Simulation summary

Cd5ZnO6 in P-3m1, #164, +4.5% biaxial strain in the (0001) plane / PBEsol / volume: 12.9 Å³/atom
PtRh2Ni3Al6 in Pmm2, #25 / r2SCAN / density of states within about 0.4 eV of the Fermi level: 0.425 states/eV per atom
BiSi2NbO8 in I-4m2, #119, +0.75% uniaxial strain along [001] / PBE / lattice constant a: 6.862 Å / lattice constant c: 6.055 Å / density: 5.662 g/cm³ / mean distance to the nearest neighbour: 1.749 Å / shortest distance from O to its first shell of neighbours: 1.641 Å / longest distance from O to its first shell of neighbours: 1.664 Å
bcc Sb / PBE+D3(BJ) / volume: 25.9 Å³/atom; vs expt.: Sb (R-3m): volume = 30.21 Å³/atom (299 K, diffraction)